First-principles data

| Compound | Symmetry | Functional | Result | measured |
|---|---|---|---|---|
| Ba3(AsO4)2 | R-3m | r²SCAN | energy of formation -2.52 eV/atom | formation enthalpy -3421.7 kJ/mol (298.15 K) |
| rhombohedral BaSc2ZrSe6 | R-3, no. 148 | r2SCAN+rVV10 | volume 30.1 Å³/atom | - |
| tetragonal Sr2MnGe2O7 | P-42_1m, no. 113 | r2SCAN+U | largest atomic moment 4.04 μB; magnetisation 0.00 T; lead of parallel spins over the best other order -2 meV per magnetic atom | ordered moment 3.99 μB (for Mn, 2.5 K, neutron powder diffraction) |
| orthorhombic HgAu2(CN)4 | C222, no. 21 | r2SCAN+rVV10 | energy of formation 0.52 eV/atom | - |
| triclinic Cu7Mn2O8 | P-1, no. 2 | r²SCAN | energy of formation -1.00 eV/atom | - |
| monoclinic TlLaOSe | P2_1/m, no. 11 | r²SCAN | density 6.83 g/cm³; energy above competing phases 137 meV/atom; cohesive energy 5.00 eV/atom | - |
| monoclinic YMn2ReO6 | P2_1, no. 4 | r²SCAN | net moment 0.00 μB/atom | - |
| hexagonal HfRu2Be3 | P6/mmm, no. 191 | PBE | shear modulus 55 GPa; Young's modulus 148 GPa | - |
| D019 Fe3Ga | P6_3/mmc, no. 194 | PBE | shear modulus 68 GPa; Young's modulus 179 GPa | - |
| orthorhombic Ca2TiF6 | Immm, no. 71 | HSE06 | calculated band gap 3.31 eV | - |
| orthorhombic NiSeO4 | Cmcm, no. 63 | r2SCAN+U | energy of formation -0.99 eV/atom | - |
| Cs5Co3O8 | I-4 | r2SCAN+U | volume 21.2 Å³/atom | - |
| rhombohedral Y2TeI2 | R-3m, no. 166 | r2SCAN+rVV10 | density 5.46 g/cm³; energy above competing phases 12 meV/atom; cohesive energy 4.34 eV/atom; states at Fermi level 0.45 per eV per atom | - |
| trigonal Ti2O2N | P-3m1, no. 164 | r2SCAN+rVV10 | density 4.50 g/cm³; cohesive energy 6.76 eV/atom; states at Fermi level 0.453 per eV per atom | - |
| FeNi4P | Pmn21 | r²SCAN | volume 10.8 Å³/atom | - |
| tetragonal CsInSe2 | I-4m2, no. 119 | r2SCAN+rVV10 | density 5.19 g/cm³; energy above competing phases 48 meV/atom; cohesive energy 3.32 eV/atom | - |